Compound & Space group & System & Method & Remark & Result & observed \\
\hline
silver plumbite (Ag$_2$PbO$_2$) & C2/c & -2.4% biaxial strain in the (010) plane & r2SCAN & without LO-TO splitting & highest-frequency Γ mode without LO–TO splitting 509 1/cm & - \\
3R-tantalum diselenide & R3m & at 6 GPa & HISS & - & calculated E$_g$ 0.00 eV & TaSe2 (R3m) at ambient pressure: band gap = 0 eV (a metal, no gap) \\